[Boltzmann equation in the hybrid HSE06] tetragonal HfSiO4 [I41/amd], temperature: 300: mean lattice thermal conductivity at 300 K by the Boltzmann equation in HSE06 = 19.92 W/(m K), lattice thermal conductivity in HSE06 at 300 K in the worst direction = 18.8 W/(m K), ratio of the best direction's lattice thermal conductivity to the worst's at 300 K by the Boltzmann equation in HSE06 = 1.17, mean width of the phonons, as a share of their frequency, at 300 K by the Boltzmann equation in HSE06 = 1.00 % [experiment: thermal conductivity = 13.3 W/(m K) (polycrystal, 97.6% dense, 303 K, laser flash and hot disk)]
[OFR2] cubic VMn2Fe intermetallic [Fm-3m]: net moment = 0.9 μB per atom
[r2SCAN+rVV10] LiGe3N4 [Aea2]: energy of formation = -0.4 eV per atom
[the bands' velocities (r2SCAN, with PBEsol's spin-orbit correction)] rhombohedral IrPt intermetallic [R-3m]: plasma energy in r2SCAN, with any correction for spin-orbit coupling = 6.98 eV
[GGA-PBEsol] tetragonal La2Zn3Ga5 intermetallic [P-4m2]: density = 7.17 g/cm³, energy above competing phases = -3 meV/atom, states at Fermi level = 0.24 per eV per atom
[HSE06, on the structure from r2SCAN+U, of the electrons alone, at long wavelengths] Fe2TiO5 [C2/c]: refractive index = 2.421, birefringence = 0.128 [experiment: Fe2TiO5 (pseudobrookite, Cmcm): refractive index = 2.39 (at 589 nm)]
[DD-r2SCANH with spin-orbit coupling] orthorhombic ZnAl3GeN5 [P2221]: excess of the least direct gap over the band gap by DD-r2SCANH = 0.00 eV
[G0W0 from r2SCAN] tetragonal ordered CuIn1.5Al0.5 [P4/mmm]: lifetime of electrons at 2 eV by G0W0 = 13.1 fs, inelastic mean free path of electrons at 2 eV by G0W0 = 17.6 nm, inelastic mean free path of electrons at 5 eV by G0W0 = 3.6 nm, lifetime of holes at 2 eV by G0W0 = 14.4 fs, inelastic mean free path of holes at 2 eV by G0W0 = 13.6 nm
[r²SCAN] orthorhombic Sc5As4S(010) surface [Immm]: surface energy = 0.7 J/m²
[r2SCAN+D4] rhombohedral platinum gallium vanadium telluride PtGa2V2Te7(0001) surface [R3m], alternative termination: surface energy = 0.1 J/m²
[r²SCAN] Ag3In8Ga [C2]: density = 7.77 g/cm³, energy above competing phases = 8 meV/atom, cohesive energy = 2.60 eV/atom, states at Fermi level = 0.31 per eV per atom
[phonons at Γ and the response to a field (r2SCAN)] monoclinic silver copper scandium selenide AgCu2Sc3Se6 [C2/m]: static permittivity, as AMSET was given it = 20.1, polar phonon's effective energy = 29 meV
[r2SCAN's bands fitted to HSE06's (with spin-orbit coupling)] orthorhombic In4Te2S [Pnnm], temperature: 600, bands: hse06, doping: 19: band gap of the bands used, in HSE06 with spin-orbit coupling, negative for an overlap = 0.43 eV
[rev-vdW-DF2] monoclinic ordered Sn0.5Ge0.5Se0.125S0.875 [P21]: net moment = 0.0 μB per atom
[r²SCAN] cubic Li2MgGa intermetallic [F-43m], (110) surface plane: work function = 3.9 eV
[r²SCAN] NaY2SeS2 [P63/mmc]: density = 4.09 g/cm³, energy above competing phases = 76 meV/atom, cohesive energy = 5.02 eV/atom, states at Fermi level = 0.39 per eV per atom
[r²SCAN] orthorhombic barium gallium oxide BaGaO3 [Cmcm]: largest atomic moment = 0.60 μB, magnetisation = 0.00 T, lead of parallel spins over the best other order = -4 meV per magnetic atom
[r²SCAN] Cu5CdSn2Te4Se4 [P-42m]: density = 5.94 g/cm³, energy above competing phases = 35 meV/atom, cohesive energy = 3.17 eV/atom, states at Fermi level = 0.31 per eV per atom
[r²SCAN] tetragonal sodium silver aluminum silicide NaAgAl3Si [P4/nmm]: energy of formation = -0.1 eV per atom
[r2SCAN+rVV10] cubic cesium indium chloride Cs3In5Cl12 [Im-3m]: volume = 31 Å³ per atom
[r²SCAN] monoclinic strontium lanthanum carbide Sr4La5C18 [C2/c]: energy of formation = -0.2 eV per atom
[r²SCAN] hexagonal cesium fluoride CsF [P63/mmc]: net moment = 0.0 μB per atom
[GGA-PBEsol] orthorhombic Ti5Si2P2 [Cmce]: energy of formation = -1.1 eV per atom
[r²SCAN] Mg3TaO2N2 [R-3m]: net moment = 0.0 μB per atom